## YAgO [P4/nmm]
HSE06 hybrid DFT results
computed band gap: 0.0 eV

## Hg3MoN4 [Pmn21]
r2SCAN meta-GGA results
computed band gap: 0.5 eV

## kesterite-type CZTSe, at 6 GPa
HISS+SOC results
computed band gap: 1.3 eV
measured: Cu2ZnSnSe4 (I-4) at ambient pressure: band gap = 1.0 eV (direct)

## TaRe [Pm-3m]
HSE06 hybrid DFT results
computed band gap: 0.0 eV

## orthorhombic PbO (lead(II) oxide) [Pnma]
r2SCANh results
computed band gap: 2.6 eV
measured: PbO (tetragonal alpha-PbO, P4/nmm): band gap = 1.9 eV (optical measurement)

## cubic BaSrScAsO6 [F-43m]
r2SCAN+D3(BJ)-ATM results
computed band gap: 3.7 eV

## triclinic ordered InTe0.5S2.5 [P1]
GW (G0W0 from HSE06) results
computed band gap: 3.2 eV

## monoclinic LuPd [P2_1/m]
HSE06 hybrid DFT results
computed band gap: 0.0 eV

## cubic CuNiH3 [Pm-3m]
r2SCAN+rVV10 results
computed band gap: 0.0 eV

## Cd5SSeTe3 [R3m], +1.6% uniaxial strain along [0001]
HSE06 hybrid DFT results
computed band gap: 0.9 eV

## trigonal La2Ag2SiZn [P3m1], same cell size and shape as La2Ag2SiSn
optB88-vdW results
computed band gap: 0.0 eV

## monoclinic Na2HgSiS3Se [Cm]
GW (G0W0 from PBE) results
computed band gap: 2.2 eV

## monoclinic K4H2O2BrCl [Pm]
r2SCAN+D3(BJ)-ATM results
computed band gap: 4.4 eV

## triclinic Y2W2S9 [P-1]
HSE06 hybrid DFT results
computed band gap: 1.1 eV

## monoclinic Ba4P2ClBr [P2/m]
DFT-LDA results
computed band gap: 1.1 eV

## monoclinic ordered InTe0.5Se0.5 [Cm]
DSH results
computed band gap: 1.4 eV

## orthorhombic ZrNbTi2N4 [Pmm2], same cell size and shape as ZrNbW2N4
HSE06 hybrid DFT results
computed band gap: 0.0 eV

## tetragonal MoPd6Zn [P4/mmm]
r2SCAN+rVV10 results
computed band gap: 0.0 eV

## gamma-InSe [R3m]
r2SCANh results
computed band gap: 1.2 eV
measured: band gap = 1.26 eV (γ, single crystal, 300 K, direct)

## monoclinic Te4O4Se3S [Cm]
HSE06+D3(BJ) results
computed band gap: 1.9 eV

## rhombohedral AgAlS2 (silver aluminum sulfide) [R-3m], uniaxially strained by -1.2% along [1-100]
HSE06 hybrid DFT results
computed band gap: 2.6 eV
measured: unstrained AgAlS2 (chalcopyrite, I-42d): band gap = 3.13 eV

## monoclinic Ca2Hf3O8 [C2/m], +2.25% [100]/[010] shear strain
DFT-LDA results
computed band gap: 4.0 eV

## orthorhombic SrCaIr4Ge4 [Cmmm]
BEEF-vdW results
computed band gap: 0.0 eV

## cubic Ta2WTi [Fm-3m], same cell size and shape as Ta2WRu
HSE06 hybrid DFT results
computed band gap: 0.0 eV